First-principles data

revPBE gives Hf₂CdCuO₆ (R3) (remark: doubtful: it includes the strain energy of another functional's geometry) an E_form of -2.13 eV atom⁻¹.
r2SCAN+rVV10 gives a nanosheet of tetradymite (Bi₂Te₂S) (2 monolayers) a calculated direct band gap of 0.905 eV. Experiment gives bulk Bi2Te2S (R-3m) a band gap of 0.22 eV (polycrystal, from the Seebeck coefficient against temperature).
Stillinger-Weber (force field) predicts that Hg₃S₂Se (I4̄m2) has a V/N of 26.1 Å^3/atom.
hybrid DFT (HSE06) gives the (110) face of chalcopyrite magnesium germanium arsenide (film thickness 6.3 Å) a calculated Eg of 1.00 eV.